Computed values

Within DFT (r2SCAN), Pb3MgSe2Te2 [R3m] (+2% biaxial strain in the (10-10) plane) is found to have a calculated E_gap of 0.72 eV.
Within HSEsol+SOC, D023 Pd₃In is found to have a calculated E_gap of 0.00 eV.
Within hybrid DFT (HSE06), Y6Pt3AlGa2 [C2] is found to have a calculated E_gap of 0.00 eV.
AlSc2In [P4/mmm] was studied in hybrid DFT (HSE06), where its calculated E_gap equals 0.00 eV.
La1 S2 [C2/m, no. 12] (fixed LaSe₂ cell) was studied in DD-RSH-CAM, where its calculated E_gap equals 3.21 eV.
MgPt2Si [I4/mmm] was studied in LDA (VWN), where its calculated E_gap equals 0.00 eV.
Within r²SCANh, zinc-blende BP [F4̄3m, no. 216] is found to have a calculated E_gap of 1.96 eV. In experiments on BP (F-43m), the band gap is 2.1 eV (indirect).
Within PBEsol+D3(BJ), Al1 Au1 Te2 [R3̄m, no. 166] is found to have a calculated E_gap of 0.21 eV.
Within HSE12, Cu1 In1 Sn1 [R3̄m, no. 166] is found to have a calculated E_gap of 0.00 eV.
Al3 Rh1 Ru3 Ta1 [Amm2, no. 38] was studied in hybrid DFT (HSE06), where its calculated E_gap equals 0.00 eV.
Within DFT (LDA), Cd4 Hg1 S1 Se4 [R3m, no. 160] is found to have a calculated E_gap of 0.00 eV.
Within MS1, Al5 N6 Sc1 [P4̄m2, no. 115] (biaxial ε_∥ = +0.8%, (110) plane) is found to have a calculated E_gap of 3.02 eV.
Cd2Zn4SeS5 [P1] (+2% uniaxial strain along [001]) was studied in DD-RSH-CAM, where its calculated E_gap equals 3.17 eV.
Mo4 Ru3 W1 [P4/mmm, no. 123] was studied in hybrid DFT (HSE06), where its calculated E_gap equals 0.00 eV.
Within HSEsol, Cd2 Mg1 S6 Zn3 [P1, no. 1] is found to have a calculated E_gap of 2.84 eV.
Within hybrid DFT (HSE06), InGa2Al2As5 [Imm2] is found to have a calculated E_gap of 1.53 eV.
Within hybrid DFT (HSE06), Ag1 Cu1 Ni1 Ta1 [I4̄m2, no. 119] is found to have a calculated E_gap of 0.00 eV.
cubic double perovskite Sr₂AlTaO₆ (at p = 4 GPa) was studied in DD-PBE0, where its calculated E_gap equals 5.77 eV.
Cu2 Pb1 Se4 Zn1 [I4̄, no. 82] was studied in hybrid DFT (HSE06), where its calculated E_gap equals 0.00 eV.
Ti2CSb [R-3m] was studied in hybrid DFT (HSE06), where its calculated E_gap equals 0.00 eV.
Within DFT (LDA), Nb2 Ru1 [C2/m, no. 12] is found to have a calculated E_gap of 0.00 eV.
Within hybrid DFT (HSE06), Mo1 Ta3 W2 [Cmmm, no. 65] is found to have a calculated E_gap of 0.00 eV.
Within hybrid DFT (HSE06), Br6 Ga1 Ge1 Rb1 [P312, no. 149] is found to have a calculated E_gap of 2.87 eV.
F14 Nb1 Sr2 Ta1 [Pm, no. 6] was studied in hybrid DFT (HSE06), where its calculated E_gap equals 6.93 eV.
Within rSCAN, I1 O3 Rb1 [R3m, no. 160] is found to have a calculated E_gap of 3.15 eV. Experiment gives it an optical gap of 4.0 eV (at an unstated temperature).
Within hybrid DFT (HSE06), LaPtNiAl [R3m] is found to have a calculated E_gap of 0.00 eV.
Cu1 Li1 Na1 P1 S4 [I4̄, no. 82] (biaxial ε_∥ = -1.6%, (001) plane) was studied in DFT (r2SCAN), where its calculated E_gap equals 2.35 eV.
Te2 V1 [P6̄m2, no. 187] was studied in TASK (remark: doubtful: the gap is so narrow that the bands may be crossed or inverted), where its calculated E_gap equals 0.05 eV.
Within hybrid DFT (HSE06), At2 Cl2 Cs2 Pb1 [I4/mmm, no. 139] is found to have a calculated E_gap of 3.07 eV.
Within HISS, Sn1 Ti1 [P6₃/mmc, no. 194] (fixed TiGe cell) is found to have a calculated E_gap of 0.00 eV.
Within r²SCAN+D3(BJ)-ATM, Sc3 W1 Zn2 [P4/mmm, no. 123] is found to have a calculated E_gap of 0.00 eV.
Au1 Pt5 [P4/mmm, no. 123] (biaxial ε_∥ = -2.4%, (001) plane) was studied in WC, where its calculated E_gap equals 0.00 eV.